We ran PBE+D3(BJ) on Nb2Mo2O11 [R-3m, rhombohedral] and found that its volume per atom is 15.7 Å³ per atom.

We ran rigid-ion Morse (force field) on MgZnO2 [Cm] (-3% biaxial strain in the (001) plane) and found that its volume per atom is 11.5 Å³ per atom.

We ran PET-OMAD-S (machine-learned potential) on Sn2PO4Cl [Ama2] and found that its volume per atom is 17.3 Å³ per atom. Measurements on it find a volume of 17.37 Å³/atom (diffraction).

When Li2MgSi2O6 [R-3, rhombohedral] (pressurized to 9 GPa) is calculated with PBE, the volume per atom is 8.4 Å³ per atom.

When ordered WS1.5Se0.5 [Pmn21, orthorhombic] is calculated with r²SCAN+D3(BJ), the volume per atom is 18.6 Å³ per atom.

When VMo3Ge4Si4 [Imm2, orthorhombic] (+2.4% (001) biaxial strain) is calculated with SevenNet-0 (machine-learned potential), the volume per atom is 14.7 Å³ per atom.

We ran PBEsol on Cr4GaAlC2 [P-6m2, hexagonal] and found that its volume per atom is 10.8 Å³ per atom.

When CdMg3S3Se [P3m1] is calculated with PET-MAD-S 1.6+D3(BJ) (machine-learned potential), the volume per atom is 23.8 Å³ per atom.

We ran SevenNet-0 (machine-learned potential) on MgHgZnTe3 [Cm, monoclinic] and found that its volume per atom is 33.5 Å³ per atom.

When SnGe2O6 [C2, monoclinic] (+1.2% (001) biaxial strain) is calculated with r²SCAN, the volume per atom is 15.0 Å³ per atom.

We ran PET-MAD-S 1.6 (machine-learned potential) on SnZrN2 [Ima2, orthorhombic] and found that its volume per atom is 17.2 Å³ per atom.

When NbSiC2 [P3m1, trigonal] (-0.75% uniaxial deformation along [1-100]) is calculated with CHGNet 0.3.0 (machine-learned potential), the volume per atom is 12.3 Å³ per atom.

We ran GFN1-xTB (tight binding) on 4H-Ag [P63/mmc] (started as P63/mmc) and found that its volume per atom is 18.9 Å³ per atom. In the lab, it shows a volume of 18.04 Å³/atom (diffraction).

When sphalerite-type CdTe is calculated with PBEsol, the volume per atom is 34.4 Å³ per atom. In experiments on it, the volume is 34.01 Å³/atom (diffraction).

We ran PBE on rocksalt BaTe [Fm-3m, cubic] and found that its volume per atom is 44.0 Å³ per atom. In the lab, it shows a volume of 42.62 Å³/atom (diffraction).

We ran PBE+U on CsMgMnF6 [Imma, orthorhombic] and found that its volume per atom is 16.1 Å³ per atom.

When AlTaO4 [Pbcn, orthorhombic] (-1.6% (010) biaxial strain) is calculated with MACE-MPA-0 (machine-learned potential), the volume per atom is 10.1 Å³ per atom. As measured, unstrained AlTaO4 (Pbcn) has a volume of 10.06 Å³/atom (diffraction).

We ran PET-MAD-S 1.6 (machine-learned potential) on Nb3AsP2 [Cm, monoclinic] (50% unlike-species pairs, Cm ordering) and found that its volume per atom is 16.5 Å³ per atom.

We ran PBE+U on Ba5Co2BiO10 [Cm, monoclinic] and found that its volume per atom is 16.9 Å³ per atom.

We ran MACE-MPA-0+D3(BJ) (machine-learned potential) on ScSbSe2Te [R3m, rhombohedral] (+0.75% uniaxial deformation along [1-100]) and found that its volume per atom is 26.3 Å³ per atom.

When CsCl-type CsAu is calculated with LDA, the volume per atom is 33.4 Å³ per atom. Measurements on it find a volume of 38.60 Å³/atom (293 K, diffraction).

We ran PBE on LiCuS [P-42m, tetragonal] and found that its volume per atom is 14.6 Å³ per atom.

When ordered Hf0.5Zr0.5 [P-6m2, hexagonal] (+1% (0001) biaxial strain) is calculated with PET-MAD-S 1.6 (machine-learned potential), the volume per atom is 23.4 Å³ per atom.

When In2Ga2AsP3 [R3m, rhombohedral] is calculated with PBE, the volume per atom is 24.3 Å³ per atom.